B₂SiV₅ T2 phase, -2% equibiaxial strain in (001); AM05; mean atomic volume: 10.6 Å3/atom; vs lab value: unstrained B2SiV5 (I4/mcm): volume 11.38 Å³/atom (diffraction)
hexagonal MoO₄Ta (P6̄m2); rev-vdW-DF2; mean atomic volume: 11.9 Å3/atom
GaAlO3 (R3c); DFT-PBE; mean atomic volume: 9.5 Å3/atom
PtAuIn4 (R-3m), +0.75% biaxial strain in the (0001) plane; DFT-PBE; mean atomic volume: 23.9 Å3/atom